- Cs₃RbCl₄ (space group Cmmm, no. 65): DFT-PBE me* 0.37 mₑ
- Tl₁₂NFBr₈ (space group P4/m, no. 83), +4.5% shear, axes [001] and [100]: DFT-PBE me* 0.37 mₑ
- Sn₃SiO₈ (space group Cmmm, no. 65), under an applied pressure of 20 GPa: AM05 me* 0.26 mₑ
- HfSnPt₂S₈ (space group C2/m, no. 12): DFT-PBE me* 0.39 mₑ
- LiAuI4 (space group P21/c), +1.5% biaxial strain in the (001) plane, other dimensions held: DFT (LDA) me* 0.58 mₑ
- Ba₂ZrTiO₆ (space group P4mm, no. 99), biaxial ε∥ = -2%, (001) plane: DFT-PBE me* 0.65 mₑ
- GeSb₂Se₂Te₂, two-dimensional structure, in-plane εxx = εyy = -1.5%: DFT-PBEsol me* 0.32 mₑ
- Li2GeTeO6 (space group R3), -1.5% biaxial strain in the (11-20) plane: GLLB-SC me* 0.56 mₑ
- Ga₃ScO₆ (space group R3̄, no. 148), R3̄ ordering, 50% unlike pairs: r2SCAN+D3(BJ) me* 0.32 mₑ
- Na₂TaNbO₆ (space group P4/mmm, no. 123), +2.25% shear, axes [001] and [100]: DFT-PBEsol (remark: doubtful) me* 0.40 mₑ
- 2H-SiC, uniaxially strained by -2.25% along [112̄0]: DFT-PBE me* 0.36 mₑ; vs expt.: unstrained SiC (α, P63mc): electron mass 0.6 m_e (averaged effective mass)
- La₂YScO₆ (space group Pm, no. 6): MS2 me* 0.65 mₑ
- w-BN (space group P63mc), -3% uniaxial strain along [0001]: DFT (LDA) me* 0.40 mₑ
- Pb₂SbPO₆ (space group Pmm2, no. 25): DFT-PBEsol me* 0.36 mₑ
- Sn₃S₄Se₂ (space group Cm, no. 8), biaxial ε∥ = -0.75%, (001) plane: r2SCAN+D3(BJ) (remark: doubtful) me* 0.39 mₑ
- TaNbV₂O₁₀ (space group Pm, no. 6): DFT-r2SCAN (remark: doubtful) me* 1.61 mₑ
- tetragonal SrTiO₃, (001) biaxial strain, ε∥ = -3%, ε⊥ = 0: AM05+U me* 0.71 mₑ; vs expt.: unstrained SrTiO3 (I4/mcm): electron mass 1.5 m_e (single crystal, quantum oscillations)
- Bi₃V₃N₈ (space group Pm, no. 6), uniaxially strained by +2.4% along [100]: DFT-PBE me* 0.77 mₑ
- ZnBe₂N₂ (space group P3̄m1, no. 164): rSCAN me* 0.32 mₑ
- GaAlSb₂ (space group P4̄m2, no. 115): DFT-PBE me* 0.12 mₑ
- YLaTaNbO₈ (space group P2, no. 3): DFT-r2SCAN (remark: doubtful) me* 3.06 mₑ
- SbF₅ (space group P6₃/mmc, no. 194): rev-vdW-DF2 me* 0.79 mₑ
- LiInSeTe (space group I2₁2₁2₁, no. 24), biaxial ε∥ = +0.75%, (001) plane: DFT-PBE me* 0.21 mₑ
- SnO₂, two-dimensional structure, uniaxial strain of +2% in the sheet plane, transverse to the shortest primitive vector: DFT-PBE me* 0.35 mₑ
- InAl₃B₄N₈ (space group Pmm2, no. 25): DFT (LDA) me* 0.62 mₑ
- Cu3SbS4 (space group I-43m), on the lattice of Na3SbS4: rSCAN (remark: doubtful: the gap is so narrow that the bands may be inverted) me* 0.17 mₑ
- Sn₃Ge₃Si₆N₁₆ (space group P1, no. 1): DFT-r2SCAN me* 0.34 mₑ
- Pb₂SSe (space group C2/m, no. 12): DFT-PBE (remark: doubtful: the gap is so narrow that the bands may be inverted) me* 0.11 mₑ
- SiO₂ (space group P1, no. 1), biaxial ε∥ = +0.5%, (001) plane: DFT (LDA) me* 2.15 mₑ; vs expt.: SiO2 (amorphous): electron mass 0.5 m_e (film, tunnelling effective mass, thermally grown thin oxide, Fowler-Nordheim tunnelling)
- LuYIn₂O₆ (space group Imm2, no. 44): DFT-PBEsol me* 0.36 mₑ
- ZrSnS4, sheet, +0.5% biaxial strain in its plane: DFT-PBE me* 0.39 mₑ
- In2GaAlS6 (space group R3): DFT-r2SCAN me* 0.13 mₑ